Calculated properties

SnSSe (P3m1, no. 156), ordered P3m1 structure with 40% unlike-atom pairs by PET-OMat-S+D3(BJ) (machine-learned potential) -> mean atomic volume 24.2 A^3/atom
Bi<sub>2</sub>SeTe<sub>2</sub> (C2/m, no. 12) by PBE+D3(BJ) -> mean atomic volume 30.7 A^3/atom
ZnMgO<sub>2</sub> (R3m, no. 160), under biaxial strain of +3% in the (0001) plane by GW (G0W0@PBE) -> calculated lowest direct band-gap energy E<sub>dir</sub> 3.083 eV [expt.: ZnMgO2 (alloy, P63mc): band gap = 4.5 eV (film)]
ZrSrO<sub>3</sub> (Cmcm, no. 63) by PBEsol -> distance from Sr to its farthest first-shell neighbor 3.129 Å
GaAgPtMn (F-43m, no. 216) by PBE -> density of states within about 0.2 eV of the Fermi energy 0.426 states/eV per atom, average electron speed at the Fermi level 6.910 10⁵ m/s, spin polarization around the Fermi energy -22.09 %, highest spin moment of any atom 4.073 μ_B
ZnHgSe<sub>2</sub> (P-3m1, no. 164) by PET-OMAD-S+D3(BJ) (machine-learned potential) -> heat of formation -0.23 eV per atom
In2GaAlO6 (R3) by GW (G0W0@PBE) -> calculated band-gap energy 3.39 eV
RbO (P-62m) by PET-OMat-S (machine-learned potential) -> mean atomic volume 22.1 A^3/atom